First-principles data

Calculations on triclinic B1 Be2 Mg1 O12 P3 (P1) with hybrid DFT (HSE06) yield a theoretical energy gap of 7.54 eV.

With DFT (r2SCAN), we obtain for orthorhombic Ge2 Li1 N3 (Cmc2_1) a shear elastic modulus of 95 GPa and a Young modulus of 230 GPa.

Calculations on Ac3BN4 (R-3c) with r2SCANh yield a heat of formation of -1.37 eV atom⁻¹.

With vdW-DF3-opt2, we obtain for orthorhombic Pt1 S1 Sn1 (Pca2_1) a mean atomic volume of 19.5 Å³/atom.

With r2SCAN+U, we obtain for orthorhombic Fe2 Nb2 O7 (Imm2) a mean atomic volume of 13.1 Å³/atom.

With r2SCAN+rVV10, we obtain for niccolite (NiAs) a mean atomic volume of 13.9 Å³/atom. Measurements on it find a volume of 14.07 Å³/atom (diffraction).

Calculations on InTaSe2 (P-6m2) with r2SCAN+rVV10 yield a theoretical energy gap of 0.00 eV.

With r2SCAN+D4, we obtain for monoclinic NO2 (P21/c) a heat of formation of -0.21 eV atom⁻¹.

Calculations on RhBeAl (P-62m) with DFT (r2SCAN) yield a magnetization M of 0.00 Bohr magnetons per atom.

With DFT (r2SCAN), we obtain for tetragonal As2 Co1 Fe1 K1 (I-4m2) a heat of formation of -0.37 eV atom⁻¹.

Calculations on hexagonal F1 Tl1 (P6_3/mmc) with DFT-PBE yield a mass density of 8.07 g/cm³, an energy above the convex hull of competing phases of 69 meV/atom and an atomisation energy per atom of 3.25 eV atom⁻¹. In experiments on F1 Tl1 (Pbcm), the density is 8.23 g/cm³ (277 K) and the cohesive energy is 582 kJ/mol (heats of formation).

With DFT (r2SCAN), we obtain for rhombohedral K1 S2 Sn1 (R-3m) a mass density of 3.61 g/cm³, an energy above the convex hull of competing phases of 121 meV/atom, an atomisation energy per atom of 3.33 eV atom⁻¹ and a density of states at the Fermi level of 0.88 per eV per atom.

Calculations on wurtzite MnO (P63mc) with PBE+U yield a largest atom-resolved magnetic moment of 4.05 Bohr magnetons, a magnetization of 0.00 T and an energetic preference for ferromagnetism over the lowest-lying alternative ordering of -114 meV per magnetic atom. In experiments on MnO (rocksalt with rhombohedral distortion below the Neel temperature, Fm-3m), the ordered moment is 4.892 μB (for Mn).

With DFT (r2SCAN), we obtain for LaNiIn2 (Cmcm) a magnetization M of 0.00 Bohr magnetons per atom.

Calculations on Ca2CdSnS4 (Pmm2) with DFT (r2SCAN) yield a mass density of 3.98 g/cm³, an energy above the convex hull of competing phases of 58 meV/atom and an atomisation energy per atom of 4.03 eV atom⁻¹.

With DFT (r2SCAN), we obtain for LuFe4Si2 (P42/mnm) (no spin) a heat of formation of -0.12 eV atom⁻¹.